{"compound": "MgSiO3", "space_group": "R32", "method": "HSE06@PBE", "calculated widest gap near the Fermi level [eV]": 6.794, "calculated gap between filled and empty levels [eV]": 6.794, "lab value": "MgSiO3 (enstatite, Pbca): band gap = 8.8 eV (300 K, normal-incidence specular reflectance)"}
{"compound": "cristobalite-type BPO4", "space_group": "I-4", "system": "neutral missing boron atom (V_B), supercell of 30 atoms", "method": "HSE03", "calculated widest gap near the Fermi level [eV]": 5.946, "calculated gap between filled and empty levels [eV]": 1.255, "net spin moment of the cell [μB]": 3, "largest spin moment on one atom [μB]": 0.549}
{"compound": "Sc3InGa2N6", "space_group": "Cm", "system": "neutral scandium-on-gallium antisite defect (Sc_Ga) (site 1 of 2), supercell of 24 atoms", "method": "RPBE", "calculated widest gap near the Fermi level [eV]": 1.227, "calculated gap between filled and empty levels [eV]": 1.227}
{"compound": "CdI2", "system": "sulfur replacing iodine (S_I) in a sheet, +1% in-plane biaxial strain, 12.5% S doping", "method": "PBEsol", "calculated widest gap near the Fermi level [eV]": 2.172, "calculated gap between filled and empty levels [eV]": 0.000}
{"compound": "MgCdZn2O4", "space_group": "Amm2", "system": "silver replacing cadmium (Ag_Cd), 25% Ag-doped", "method": "r²SCAN0+D4", "remark": "doubtful", "calculated widest gap near the Fermi level [eV]": 2.308}
{"compound": "Ga3Al2As5", "space_group": "R3m", "system": "phosphorus replacing arsenic (P_As) (site 1 of 5), site fraction 1/20", "method": "revPBE+D3(BJ)", "calculated widest gap near the Fermi level [eV]": 0.977, "calculated gap between filled and empty levels [eV]": 0.977, "lab value": "Al0.40Ga0.60As (alloy, F-43m): band gap = 1.92 eV (film, 296 K, band-edge photoluminescence peak energy, composition by AES)"}
{"compound": "Hf3S4Se2", "space_group": "P-3m1", "method": "HSE06@PBE", "calculated widest gap near the Fermi level [eV]": 0.862, "calculated gap between filled and empty levels [eV]": 0.862}
{"compound": "hexagonal diamond Si", "space_group": "P63/mmc", "system": "at a (0001) biaxial strain of -1.5%", "method": "PBE", "calculated widest gap near the Fermi level [eV]": 0.417, "calculated gap between filled and empty levels [eV]": 0.417, "lab value": "unstrained Si (4H, P63/mmc): optical gap = 1.2 eV (single crystal)"}
{"compound": "2H-WSe2", "system": "neutral fluorine interstitial defect (F_i), supercell of 24 atoms", "method": "PBE", "calculated widest gap near the Fermi level [eV]": 0.883, "calculated gap between filled and empty levels [eV]": 0.000, "lab value": "undoped WSe2 (P63/mmc): band gap = 1.23 eV"}
{"compound": "Mg2CdZnTe4", "space_group": "P3m1", "system": "indium replacing zinc (In_Zn), site fraction 1/4", "method": "HSE06", "remark": "doubtful", "calculated widest gap near the Fermi level [eV]": 1.091, "net spin moment of the cell [μB]": 0.499, "largest spin moment on one atom [μB]": 0.137}
{"compound": "GeSiO4", "space_group": "C2221", "method": "HSE06@PBE", "calculated widest gap near the Fermi level [eV]": 6.316, "calculated gap between filled and empty levels [eV]": 6.316}
{"compound": "willemite-II Si3N4", "space_group": "I-43d", "method": "HSE06", "calculated widest gap near the Fermi level [eV]": 5.566, "calculated gap between filled and empty levels [eV]": 5.566, "lab value": "Si3N4 (amorphous): band gap = 5.0 eV (stoichiometric)"}
{"compound": "Zn3SSe2", "space_group": "P63mc", "method": "rSCAN", "calculated widest gap near the Fermi level [eV]": 1.823, "calculated gap between filled and empty levels [eV]": 1.823}
{"compound": "InS", "system": "phosphorus replacing sulfur (P_S) in a sheet, 5.56% P-doped", "method": "HSE06", "calculated widest gap near the Fermi level [eV]": 1.311, "calculated gap between filled and empty levels [eV]": 1.084, "net spin moment of the cell [μB]": 1, "largest spin moment on one atom [μB]": 0.287}
{"compound": "Al4TeSe2S", "space_group": "P3m1", "system": "neutral Te vacancy, 32-atom cell", "method": "LAK", "calculated widest gap near the Fermi level [eV]": 0.977, "calculated gap between filled and empty levels [eV]": 0.977}
{"compound": "Sn2S3Se", "space_group": "P3m1", "system": "neutral missing sulfur atom (V_S) (site 1 of 3), supercell of 24 atoms", "method": "r2SCAN", "calculated widest gap near the Fermi level [eV]": 0.628, "calculated gap between filled and empty levels [eV]": 0.628}